First-principles data

At the HSE06 level, Mg4SSe3 (P-6m2) shows a calculated smallest direct gap of 3.166 eV.

According to PBEsol, InBNAs (R3m, No. 160) (lattice parameters set to InBNP values) has a shear modulus (Hill average) of 65.98 GPa, a Young's modulus (Hill average) of 174.8 GPa, an elastic constant C11 of 280.1 GPa, an elastic constant C12 of 104.0 GPa, an elastic constant C13 of 91.18 GPa and an elastic constant C33 of 373.6 GPa.

At the LAK level, BaSrTi2O6 (P4/mmm, No. 123) shows a calculated smallest direct gap of 2.560 eV. In the lab, BaSrTi2O6 (alloy, Pm-3m) shows a smallest direct gap of 3.96 eV (film, optical transmittance).

According to PET-OMat-S (machine-learned potential), Ga4InN5 (R-3m) (+1% biaxial strain in the (0001) plane) has an energy relative to the unstrained cell of 3.111 meV/atom and a mean in-plane stress, positive in tension of 4.670 GPa.

At the optB86b-vdW+U level, Li2MnN2 (P-3m1, No. 164) (uniaxial strain ε = -1.5% along [1-100]) shows a largest spin moment on one atom of 3.264 μB.

According to PET-OMat-S+D3(BJ) (machine-learned potential), HfZrSnS6 (P3m1, No. 156) has a volume of 22.0 Å³ per atom.

At the PBE level, Pb3Sn2Se2Te3 (I4mm, No. 107) shows a volume of 32.7 Å³ per atom.

At the PBEsol level, CdHgSe2 (P-4m2, No. 115) shows a bulk modulus of 52 GPa.

According to PBEsol, a sheet of GaTe (lattice parameters set to GaSe values) has an ionization energy of 4.32 eV.

At the MACE-MPA-0 (machine-learned potential) level, YInO3 (R3c, No. 161) (remark: without LO-TO splitting) shows a highest zone-center phonon of 567 cm⁻¹. When YInO3 (P63cm) is measured, the highest zone-centre phonon is 611 cm⁻¹ (powder, 295 K, Raman).

At the PW91+SOC level, a sheet of ZrSnSe4 shows a calculated band gap of 0.00 eV.

At the PW91 level, Hg2Mg3S4Se (R3m, No. 160) (under biaxial strain of +2% in the (0001) plane) shows a volume of 25.9 Å³ per atom.

According to GFN1-xTB (tight binding), Pb4SSe3 (Pmm2) (started as Pm) has a volume of 25.8 Å³ per atom.

At the rVV10 level, CrBr2 (C2/m, No. 12) (at 3 gigapascals) (remark: not the ground state) shows a volume of 24.4 Å³ per atom.

According to PBE, Ba3TiO5 (I4/mcm) (+0.5% biaxial strain in the (110) plane) has an energy relative to the unstrained cell of 0.259 meV/atom and a mean in-plane stress, positive in tension of 0.593 GPa.

At the r2SCAN+rVV10+SOC level, S (P3121) (at 1.5 GPa) (remark: without LO-TO splitting) shows a highest zone-center phonon of 471 cm⁻¹. Measurements on S (orthorhombic (rhombic), Fddd) at ambient pressure find a highest zone-centre phonon of 477 cm⁻¹ (100 K, Raman-active Ag internal mode, Raman scattering).